First-principles data

compound, symmetry, case, functional, lattice parameter a [Å], lattice parameter b [Å], unit-cell parameter c [Å], mass density [g/cm³], mean distance to the closest neighbouring atom [Å], min. Pd–1NN distance [Å], expt.
HfPdSi, Pnma, at 10 GPa, PBE, 6.475, 3.824, 7.491, 11.21, 2.533, 2.453, "HfPdSi (Pnma): a = 6.57, b = 3.874, c = 7.565 Å (diffraction, on the paper's own axes)"